- NbP (space group I4_1md): MACE-MPA-0 (machine-learned potential) mean atomic volume 16 Å³ per atom
- ZnCuRh4O8 (space group F-43m), -1.2% biaxial strain in the (111) plane: PBE+U mean atomic volume 11 Å³ per atom
- VTaSe5 (space group I4mm): MACE-MPA-0 (machine-learned potential) mean atomic volume 37 Å³ per atom
- tetragonal TiPbO3, +0.75% uniaxial strain along [110]: revPBE mean atomic volume 15 Å³ per atom; vs experimental value: unstrained TiPbO3 (P4mm): volume 12.68 Å³/atom (298 K, diffraction)
- Ti2BiLiO6 (space group P4/mmm): r²SCAN mean atomic volume 11 Å³ per atom
- ordered GeS0.125Se0.875 (space group Pm), -3% biaxial strain in the (001) plane: rev-vdW-DF2 mean atomic volume 22 Å³ per atom
- SnSi2Ge3 (space group Cc), +0.75% biaxial strain in the (001) plane: PET-MAD-S 1.6 (machine-learned potential) mean atomic volume 24 Å³ per atom
- CuAgS (space group Cmcm): PET-OMAD-S (machine-learned potential) mean atomic volume 18 Å³ per atom; vs experimental value: volume 18.00 Å³/atom (diffraction)
- MoW2TaS8 (space group P-6m2): PBE+D3(BJ) mean atomic volume 18 Å³ per atom
- SnGeSeTe (space group Pm), at 1.5 GPa: LDA mean atomic volume 25 Å³ per atom
- Ni3PtGe2Si2 (space group Pm), +1.5% biaxial strain in the (001) plane: GGA-PBEsol mean atomic volume 13 Å³ per atom
- ordered CdS0.75Se0.25 (space group P3m1), at 2 GPa: GGA-PBE mean atomic volume 26 Å³ per atom
- ZnCaAsI (space group R3m): PET-MAD-S 1.6+D3(BJ) (machine-learned potential) (remark: doubtful: it relaxed to a cell whose proportions differ from the given one's by over 8%) mean atomic volume 27 Å³ per atom
- K3LaCl6 (space group Fm-3m): vdW-DF-cx mean atomic volume 37 Å³ per atom
- ordered Ga0.5In0.5Sb (space group F-43m): PET-OMAD-S (machine-learned potential) mean atomic volume 32 Å³ per atom
- TaSbO5 (space group P2/m), -1.2% biaxial strain in the (001) plane: GGA-PBEsol mean atomic volume 12 Å³ per atom